DFT results

Task: estimate the PBE result for Ca<sub>8</sub>Mn<sub>3</sub>Rh<sub>2</sub> (#99).
Answer: lattice constant a 7.270 Å and lattice constant c 7.108 Å

Task: estimate the PBE+U result for MgMn3Cr4O12 (Im-3).
Answer: lattice constant a 7.435 Å

Task: estimate the r2SCAN result for ordered Ta<sub>0.2</sub>Nb<sub>0.8</sub>N (#187).
Answer: lattice constant a 2.950 Å, lattice constant c 14.40 Å, density 9.526 g/cm³, mean distance to the nearest neighbour 2.228 Å, shortest distance from Ta to its first shell of neighbours 2.225 Å and longest distance from Ta to its first shell of neighbours 2.225 Å

Task: estimate the PBE+D3(BJ) result for ordered W<sub>0.5</sub>Mo<sub>0.5</sub>Se<sub>2</sub> (#59) (under uniaxial strain of -0.5% in the [010] direction).
Answer: lattice constant a 3.280 Å, lattice constant b 12.69 Å, lattice constant c 5.682 Å, density 8.363 g/cm³, mean distance to the nearest neighbour 2.529 Å and shortest distance from Mo to its first shell of neighbours 2.527 Å

Task: estimate the PBEsol result for a free-standing 2D crystal of As (arsenic).
Answer: lattice constant a 3.731 Å, lattice constant b 4.362 Å, mean distance to the nearest neighbour 2.454 Å, height between the outermost atoms 2.401 Å, shortest distance from As to its first shell of neighbours 2.454 Å and longest distance from As to its first shell of neighbours 2.508 Å

Task: estimate the PBEsol result for Sn3PtS7Se (R3m).
Answer: lattice constant a 7.387 Å, lattice constant c 17.53 Å, density 5.138 g/cm³, mean distance to the nearest neighbour 2.473 Å, shortest distance from Pt to its first shell of neighbours 2.383 Å and longest distance from Pt to its first shell of neighbours 2.388 Å

Task: estimate the PBE result for AlCoCu<sub>2</sub> (#10).
Answer: lattice constant a 4.069 Å, lattice constant b 2.841 Å, lattice constant c 4.223 Å, density 7.343 g/cm³, mean distance to the nearest neighbour 2.481 Å and β of the conventional cell 99.35 °

Task: estimate the PBEsol result for PbSn (#22) (-1% equibiaxial strain in (100)).
Answer: lattice constant a 3.232 Å, lattice constant b 8.366 Å, lattice constant c 42.56 Å, density 9.405 g/cm³, mean distance to the nearest neighbour 3.067 Å and shortest distance from Pb to its first shell of neighbours 3.075 Å

Q: What does PBE give for a free-standing 2D crystal of CaH<sub>2</sub>O<sub>2</sub>?
A: The lattice constant a is 3.630 Å, the height between the outermost atoms is 4.217 Å, the shortest distance from O to its first shell of neighbours is 0.969 Å and the longest distance from O to its first shell of neighbours is 0.969 Å.

Task: estimate the PBE+U result for Co<sub>6</sub>Eu<sub>3</sub>Ga<sub>2</sub> (#229).
Answer: lattice constant a 9.084 Å

Q: What does PBEsol give for Cu<sub>3</sub>NbTi (#107) (+0.5% equibiaxial strain in (001))?
A: The lattice constant a is 3.090 Å, the lattice constant c is 14.34 Å, the density is 8.037 g/cm³, the mean distance to the nearest neighbour is 2.558 Å, the shortest distance from Cu to its first shell of neighbours is 2.501 Å and the longest distance from Cu to its first shell of neighbours is 3.205 Å.

Task: estimate the r2SCAN result for Cs<sub>2</sub>NaYCl<sub>6</sub> (cesium sodium yttrium chloride) (#123) (8 GPa).
Answer: lattice constant a 7.061 Å, lattice constant c 5.074 Å, density 3.875 g/cm³, mean distance to the nearest neighbour 2.709 Å and mean distance from the Y site to its 6 nearest neighbours 2.515 Å

Task: estimate the PBEsol result for Ni<sub>2</sub>RuSi<sub>6</sub> (#164) (+2.4% equibiaxial strain in (0001)).
Answer: lattice constant a 3.945 Å, lattice constant c 9.374 Å, density 5.086 g/cm³, mean distance to the nearest neighbour 2.359 Å, shortest distance from Si to its first shell of neighbours 2.317 Å and longest distance from Si to its first shell of neighbours 2.818 Å

Q: What does PBE+U give for MnNaO<sub>4</sub>Zr (#74)?
A: The lattice constant a is 6.039 Å, the lattice constant b is 6.440 Å and the lattice constant c is 9.566 Å.

Q: What does r2SCAN give for CoNi<sub>2</sub>PdSi<sub>8</sub> (#8) (-1.6% equibiaxial strain in (001))?
A: The lattice constant a is 12.57 Å, the lattice constant b is 3.765 Å, the lattice constant c is 6.802 Å, the density is 5.286 g/cm³, the mean distance to the nearest neighbour is 2.306 Å and the shortest distance from Pd to its first shell of neighbours is 2.435 Å.

Task: estimate the PBE result for Au<sub>3</sub>KS<sub>2</sub> (#12) (-2.25% equibiaxial strain in (001)).
Answer: lattice constant a 18.84 Å, lattice constant b 4.352 Å, lattice constant c 8.865 Å, density 7.050 g/cm³, mean distance to the nearest neighbour 2.480 Å and shortest distance from K to its first shell of neighbours 3.245 Å

Task: estimate the r2SCAN result for alpha-PbO2-type tin dioxide (#60) (under uniaxial strain of -1.5% in the [100] direction).
Answer: lattice constant a 4.660 Å, lattice constant b 5.781 Å, lattice constant c 5.264 Å, density 7.058 g/cm³, mean distance to the nearest neighbour 2.033 Å and shortest distance from Sn to its first shell of neighbours 2.033 Å
When SnO2 (Pbcn) is measured, a = 4.714, b = 5.727, c = 5.214 Å (powder, X-ray diffraction, on the paper's own axes). When unstrained SnO2 (P42/mnm) is measured, the density is 7 g/cm³ (288 to 298 K).

Task: estimate the PBEsol result for ordered Ge<sub>0.25</sub>Si<sub>0.75</sub>O<sub>2</sub> (#71) (+1.5% equibiaxial strain in (001)).
Answer: lattice constant a 5.547 Å, lattice constant b 6.085 Å, lattice constant c 6.016 Å, density 4.659 g/cm³, mean distance to the nearest neighbour 1.797 Å and shortest distance from Si to its first shell of neighbours 1.784 Å

Task: estimate the PBEsol result for GeHfN<sub>8</sub>Si<sub>4</sub> (#6) (+2.4% equibiaxial strain in (001)).
Answer: lattice constant a 7.990 Å, lattice constant b 3.088 Å, lattice constant c 7.796 Å, density 4.680 g/cm³, mean distance to the nearest neighbour 1.771 Å and shortest distance from Hf to its first shell of neighbours 1.952 Å

Q: What does rev-vdW-DF2 give for F<sub>2</sub>OSn<sub>2</sub> (#12) (under uniaxial strain of -2.25% in the [001] direction)?
A: The lattice constant a is 9.336 Å, the lattice constant b is 7.939 Å, the lattice constant c is 5.063 Å, the density is 5.205 g/cm³, the mean distance to the nearest neighbour is 2.133 Å and the shortest distance from O to its first shell of neighbours is 2.076 Å.
Measurements on F2OSn2 (C2/m) find a = 9.296, b = 8.076, c = 5.074 Å (diffraction structure determination, on the paper's own axes). Measurements on unstrained F2OSn2 (C2/m) find a density of 5.11 g/cm³ (single crystal, measured density).

Q: What does PBE+U give for Sr5Mn2SbO10 (I4/mmm)?
A: The lattice constant a is 5.448 Å and the lattice constant c is 17.60 Å.

Q: What does LDA give for TiW<sub>3</sub> (#10)?
A: The lattice constant a is 2.727 Å, the lattice constant b is 4.396 Å, the lattice constant c is 5.153 Å, the density is 16.38 g/cm³, the mean distance to the nearest neighbour is 2.676 Å and the β of the conventional cell is 100.4 °.

Task: estimate the PBE+D3(BJ) result for HfCl<sub>4</sub> (hafnium tetrachloride) (#13) (under uniaxial strain of +1% in the [001] direction).
Answer: lattice constant a 6.309 Å, lattice constant b 7.304 Å, lattice constant c 6.238 Å, density 3.924 g/cm³, mean distance to the nearest neighbour 2.386 Å and shortest distance from Cl to its first shell of neighbours 2.317 Å
Experimentally, HfCl4 (P2/c) has a = 6.327, b = 7.377, c = 6.2 Å (diffraction, on the paper's own axes). Experimentally, unstrained HfCl4 (P2/c) has a density of 3.9 g/cm³.

Task: estimate the PBE result for CsFeSe2 (Immm) (spins ferromagnetic).
Answer: lattice constant a 5.621 Å, lattice constant b 7.358 Å, lattice constant c 12.78 Å, density 4.355 g/cm³ and mean distance to the nearest neighbour 2.663 Å